DFT results

B1 BaSe was studied in RPBE, where its bulk modulus equals 32 GPa. Experiment gives it a bulk modulus of 43 GPa (high-pressure x-ray diffraction). Within revTPSS, alpha-quartz-type GaAsO4 is found to have a bulk modulus of 29 GPa. Within r2SCAN+rVV10, Reuss's bound, as under hydrostatic pressure, CsCl-type FeAl is found to have a bulk modulus of 105 GPa. In the lab, FeAl (Pm-3m) shows a bulk modulus of 138 GPa (298 K, isothermal). Within vdW-DF2, Reuss's bound, as under hydrostatic pressure, delafossite CuCrO2 is found to have a bulk modulus of 129 GPa. As measured, it has a bulk modulus of 156.7 GPa (powder, high-pressure X-ray diffraction). tetragonal zircon BiVO4 [I4_1/amd, No. 141] was studied in r2SCAN0, where its bulk modulus equals 133 GPa. As measured, BiVO4 (C2/c) has a bulk modulus of 150 GPa. Within AM05, RuO2 [Pa-3] is found to have a bulk modulus of 310 GPa. Experiment gives it a bulk modulus of 399 GPa (cubic Pa-3). Within revPBE+D3, monoclinic CuMnO2 is found to have a bulk modulus of 116 GPa. Experiment gives CuMnO2 (C2/m) a bulk modulus of 116 GPa (monoclinic distorted delafossite, powder, synchrotron XRD in diamond anvil cell). monoclinic MgWO4 was studied in r2SCAN+D3, under hydrostatic pressure, where its bulk modulus equals 153 GPa. In the lab, it shows a bulk modulus of 144 GPa (single crystal, high-pressure single-crystal diffraction of Macavei and Schulz). otavite (CdCO3) was studied in BLYP, where its bulk modulus equals 83 GPa. Measurements on it find a bulk modulus of 98 GPa (powder, 295 K, X-ray P-V data to 7.3 GPa). Cs2W3O9(TeO3) [P63] was studied in PBE0, where its bulk modulus equals 51 GPa. Within vdW-DF3-opt2, rutile GeO2 [P4_2/mnm, No. 136] is found to have a bulk modulus of 222 GPa. Experimentally, it has a bulk modulus of 265 GPa (rutile, single crystal, isothermal, K' assumed 4, diamond anvil cell XRD). Within HSE06+D3, Tl [P6_3/mmc, No. 194] is found to have a bulk modulus of 41 GPa. Measurements on it find a bulk modulus of 37.53 GPa (isothermal). Within MS2, InN is found to have a bulk modulus of 136 GPa. As measured, InN (P63mc) has a bulk modulus of 125.5 GPa (powder, x-ray diffraction in a diamond-anvil cell). chalcopyrite CdGeAs2 was studied in SCAN, where its bulk modulus equals 62 GPa. In experiments on it, the bulk modulus is 69.7 GPa. α-PbAlO(BO3) was studied in optB86b-vdW, Reuss's bound, as under hydrostatic pressure, where its bulk modulus equals 76 GPa. NbSe3 [P2_1/m, No. 11] was studied in LAK, Reuss's bound, as under hydrostatic pressure, where its bulk modulus equals 28 GPa. Within revPBE+D3, rhombohedral BiFeO3 [R3c] is found to have a bulk modulus of 109 GPa. In the lab, BiFeO3 (R3c) shows a bulk modulus of 100 GPa (powder, synchrotron XRD in a diamond anvil cell at room temperature). Within r2SCANh, cubic CdSe [F-43m, No. 216] is found to have a bulk modulus of 53 GPa. Experimentally, CdSe (wurtzite, P63mc) has a bulk modulus of 53 GPa. Within optB88-vdW, AlB2-type HfB2 [P6/mmm, No. 191] is found to have a bulk modulus of 252 GPa. In the lab, it shows a bulk modulus of 210 GPa (298 K, derived from measured Young's and shear moduli; common value for TiB2, ZrB2 and HfB2). hcp Cd [P63/mmc] was studied in PBE+D3, where its bulk modulus equals 54 GPa. In the lab, it shows a bulk modulus of 46.7 GPa (hcp). NH4Cl [P-43m] was studied in r2SCAN0, where its bulk modulus equals 26 GPa. Measurements on NH4Cl (solid, Pm-3m) find a bulk modulus of 17.8 GPa (293 K, cubic, from single-crystal elastic constants). Within r2SCAN+rVV10, sillenite Bi12GeO20 is found to have a bulk modulus of 68 GPa. In experiments on it, the bulk modulus is 63 GPa (powder, synchrotron X-ray diffraction under pressure). åkermanite (Ca2MgSi2O7) was studied in r²SCAN, where its bulk modulus equals 98 GPa. Measurements on Ca2MgSi2O7 (P-421m) find a bulk modulus of 93.5 GPa (powder, synchrotron X-ray diffraction). Within OFR2, 211 MAX phase Nb2AlC is found to have a bulk modulus of 186 GPa. Measurements on it find a bulk modulus of 165 GPa (polycrystal, ultrasonic speeds of sound). Within r2SCANh, B2 MgAg is found to have a bulk modulus of 70 GPa. Experimentally, it has a bulk modulus of 66.2 GPa (beta', single crystal, 250 K, from single-crystal elastic constants). CaB6 [Pm-3m, No. 221] was studied in optB88-vdW, where its bulk modulus equals 152 GPa. Experiment gives CaB6 (Pm-3m) a bulk modulus of 170 GPa (powder, synchrotron XRD in a diamond anvil cell at room temperature). Be [P63/mmc] was studied in r2SCAN, Reuss's bound at 300 K, where its bulk modulus equals 117 GPa. Experiment gives Be (P63/mmc) a bulk modulus of 120 GPa (298 K). Within GGA-PBE, Rh is found to have a bulk modulus of 259 GPa. Experiment gives it a bulk modulus of 276 GPa (fcc, 298 K, annealed). Ni2SiO4 [Fd-3m] was studied in vdW-DF2, where its bulk modulus equals 178 GPa. As measured, it has a bulk modulus of 223 GPa (γ, spinel, powder, isothermal, assumed K' = 4.0, hydrostatic X-ray compression). Within LDA, Reuss's bound, as under hydrostatic pressure, BaMgF4 [Cmc2_1, No. 36] is found to have a bulk modulus of 61 GPa. As measured, it has a bulk modulus of 60.65 GPa (orthorhombic, 293 K, adiabatic, Hill average of single-crystal constants, ultrasonic pulse). Within PET-OMat, Reuss's bound at 300 K, on a structure that the potential relaxed and DFT didn't, CaSnSiO5 [C2/c] is found to have a bulk modulus of 100 GPa. Li2B4O7 [I4_1cd, No. 110] was studied in revPBE, where its bulk modulus equals 41 GPa.